{"compound": "Fe2Co3Pt3", "space_group": "P-4m2", "method": "AM05", "volume [Å³/atom]": 13}
{"compound": "Zr3GeO8", "space_group": "I-42m", "system": "(001) plane strained biaxially by +0.8%", "method": "rigid-ion Morse (force field)", "volume [Å³/atom]": 11, "observed": "unstrained Zr3GeO8 (I-42m): volume = 10.91 Å³/atom (diffraction)"}
{"compound": "cubic BaZrO3", "system": "(110) plane strained biaxially by -1.2%", "method": "PET-MAD-S 1.6+D3(BJ) (machine-learned potential)", "volume [Å³/atom]": 14, "observed": "unstrained BaZrO3 (Pm-3m): volume = 14.73 Å³/atom (diffraction)"}
{"compound": "BaAl2ZrO6", "space_group": "R32", "method": "MACE-MPA-0+D3(BJ) (machine-learned potential)", "volume [Å³/atom]": 11}
{"compound": "C", "space_group": "R-3m", "system": "(0001) plane strained biaxially by +1.2%", "method": "GFN1-xTB (tight binding)", "volume [Å³/atom]": 9, "observed": "unstrained C (Fd-3m): volume = 5.67 Å³/atom (293 K, diffraction)"}
{"compound": "GeH4", "space_group": "Cmcm", "method": "r2SCAN meta-GGA", "volume [Å³/atom]": 9}
{"compound": "KLaTi2O6", "space_group": "Fm-3m", "method": "PET-MAD-S 1.6 (machine-learned potential)", "volume [Å³/atom]": 12}
{"compound": "AgAl", "space_group": "R-3m", "method": "DFT (PBEsol)", "volume [Å³/atom]": 16}
{"compound": "HfWMo2N4", "space_group": "P3m1", "system": "under 7.5 GPa", "method": "DFT (PBEsol)", "volume [Å³/atom]": 10}
{"compound": "Ti3VO8", "space_group": "C222", "system": "-3% uniaxial strain along [100]", "method": "DFT (PBEsol)", "volume [Å³/atom]": 11}
{"compound": "TiNbSi4", "space_group": "F222", "system": "-0.8% strain applied along the [100] axis", "method": "DFT (PBEsol)", "volume [Å³/atom]": 14}
{"compound": "NaHF2", "space_group": "R-3m", "method": "r2SCAN meta-GGA", "volume [Å³/atom]": 12, "observed": "volume = 11.98 Å³/atom (diffraction)"}
{"compound": "cubic double perovskite Ba2YNbO6", "system": "(001) plane strained biaxially by +0.75%", "method": "PET-MAD-S 1.6 (machine-learned potential)", "volume [Å³/atom]": 15, "observed": "unstrained Ba2YNbO6 (Fm-3m): volume = 14.99 Å³/atom (diffraction)"}
{"compound": "InGaSb2", "space_group": "P3m1", "method": "DFT (PBE)", "volume [Å³/atom]": 33}
{"compound": "Ba2ZnReO6", "space_group": "Fm-3m", "method": "DFT (PBEsol)", "volume [Å³/atom]": 13}
{"compound": "BaPbPdO3", "space_group": "Imm2", "system": "under 2.5 GPa", "method": "DFT (PBEsol)", "volume [Å³/atom]": 16}
{"compound": "RuCo3NiSi10", "space_group": "Imm2", "system": "+1% biaxial strain in the (001) plane", "method": "SevenNet-l3i5 (machine-learned potential)", "remark": "doubtful: it relaxed to a cell whose proportions differ from the given one's by over 8%", "volume [Å³/atom]": 13}
{"compound": "Ta3NbO10", "space_group": "Amm2", "system": "(001) plane strained biaxially by +0.8%", "method": "DFT (PBEsol)", "volume [Å³/atom]": 17}
{"compound": "GdRu2Ge2", "space_group": "I4/mmm", "system": "(001) plane strained biaxially by +1%", "method": "SevenNet-0 (machine-learned potential)", "volume [Å³/atom]": 19}
{"compound": "hexagonal La2O2S", "space_group": "P-3m1", "system": "-1.2% uniaxial strain along [0001]", "method": "DFT (PBEsol)", "volume [Å³/atom]": 19, "observed": "unstrained La2O2S (P-3m1): volume = 19.70 Å³/atom (diffraction)"}
{"compound": "Li2IrZn", "space_group": "F-43m", "method": "DFT (PBEsol)", "volume [Å³/atom]": 13}
{"compound": "Al4P3As", "space_group": "P-4m2", "method": "AM05", "volume [Å³/atom]": 21}
{"compound": "GaSb-I", "method": "r2SCAN+D3(BJ)", "volume [Å³/atom]": 28}
{"compound": "NaMnO2", "space_group": "P-1", "method": "DFT (PBE)", "volume [Å³/atom]": 11, "observed": "NaMnO2 (C2/m): volume = 10.70 Å³/atom (diffraction)"}